DFT results

Crystal  Space group  Case  lab value  Theory  Result
In2GaSbAs2  P3m1  neutral Ga-on-Sb antisite (next to 3 Ga and 1 In), 36-atom cell, from the pure elements  -  r²SCAN  defect formation energy 1.34 eV
hexagonal gallium phosphide (11-20)  -  slab thickness = 7.7 Å  GaP (P63mc): band gap = 2.19 eV (nanostructure, film, 10 K, photoluminescence excitation)  LDA  calculated band gap 1.64 eV
β-germanium nitride  -  -  -  r²SCAN  calculated smallest direct gap 2.510 eV
V2Al5 (100)  P4/mbm, #127  slab thickness = 4.5 Å  -  GGA-PBE  work function 3.83 eV